Calculated properties

Q: What does HSEsol give for TiWAs$_2$ (Imm2) ((010) plane strained biaxially by -1%) (remark: doubtful: the step to a band edge, which was taken from another method's bands, may not hold here)?
A: The computed E$_g$ is 0.00 eV.

Task: estimate the r²SCAN result for Si2C3 (R3m) (at 6 GPa).
Answer: computed E$_g$ 0.00 eV

Q: What does PBE0 give for rock-salt cesium fluoride (Fm$\bar{3}$m)?
A: The computed E$_g$ is 8.06 eV.
As measured, it has a band gap of 9.9 eV.

Task: estimate the GGA-PBEsol result for W$_2$AlN$_3$ (C2/m) (at the lattice parameters of W$_2$VN$_3$).
Answer: computed E$_g$ 0.00 eV

Q: What does GGA-PBEsol give for Cu$_2$CdSiSe$_4$ (I$\bar{4}$) ((001) plane strained biaxially by -1.2%)?
A: The computed E$_g$ is 0.42 eV.

Task: estimate the rev-vdW-DF2 result for ordered Hf$_{0.5}$Zr$_{0.5}$TaSi$_2$ (Pmm2) ((001) plane strained biaxially by +2%).
Answer: computed E$_g$ 0.00 eV

Q: What does HSE06@PBE give for In$_2$AlPAs$_2$ (Cm) (under 3 GPa pressure)?
A: The computed E$_g$ is 1.84 eV.

Q: What does HSE06+D3(BJ) give for ordered Hg$_{0.5}$Zn$_{0.5}$S$_{0.75}$Se$_{0.25}$ (P3m1)?
A: The computed E$_g$ is 0.79 eV.

Q: What does PBEsol+D3(BJ) give for Al2NP (R3m) (+1.5% biaxial strain in the (0001) plane)?
A: The computed E$_g$ is 0.00 eV.

Task: estimate the LAK result for Hf$_2$CS$_2$ (I4/mmm).
Answer: computed E$_g$ 0.00 eV

Task: estimate the PBE0@PBE result for orthorhombic lithium magnesium nitride.
Answer: computed E$_g$ 4.13 eV
Experimentally, LiMgN (alloy, Fm-3m) has a band gap of 3.2 eV (photoacoustic spectroscopy).

Task: estimate the WC result for CaF$_2$ (calcium fluoride) (Fm$\bar{3}$m) (under 2.5 GPa pressure).
Answer: computed E$_g$ 7.46 eV
In experiments on CaF2 (Fm-3m) at ambient pressure, the band gap is 12.0 eV.

Q: What does LDA give for GaB$_2$N$_3$ (Cmcm)?
A: The computed E$_g$ is 2.40 eV.

Task: estimate the LDA result for ScYAl2O6 (P-3m1) (-1% biaxial strain in the (0001) plane).
Answer: computed E$_g$ 3.80 eV

Task: estimate the GGA-PBEsol result for zinc-blende gallium arsenide (F$\bar{4}$3m) (+2% [111] uniaxial strain, lateral dimensions fixed).
Answer: computed E$_g$ 0.23 eV
Measurements on unstrained GaAs (cubic, F-43m) find a band gap of 1.42 eV (direct).

Q: What does revTPSS give for Fe$_6$AgNi (P$\bar{6}$m2)?
A: The computed E$_g$ is 0.00 eV.